MoCoSi (1 1 0) in F-43m, thickness t = 7.8 Å
functional: DFT-PBE
surface energy: 1.84 J/m²

TaSSe in P2_1/m, two-dimensional (2D) nanosheet, 1-layer slab
functional: PBE+D3(BJ)
formation energy: -0.86 eV per atom

Na2CrO4 in Cmcm
functional: DFT (r2SCAN)
remark: doubtful
lattice constant a: 5.840 Å
lattice constant b: 9.151 Å
lattice constant c: 7.085 Å
experiment: a = 5.862, b = 9.251, c = 7.145 Å (diffraction, on the paper's own axes)

quaternary Heusler RuFeCoSi
functional: MACE-MPA-0 (machine-learned potential)
lowest optical phonon at the zone centre (negative if imaginary): 210.3 cm⁻¹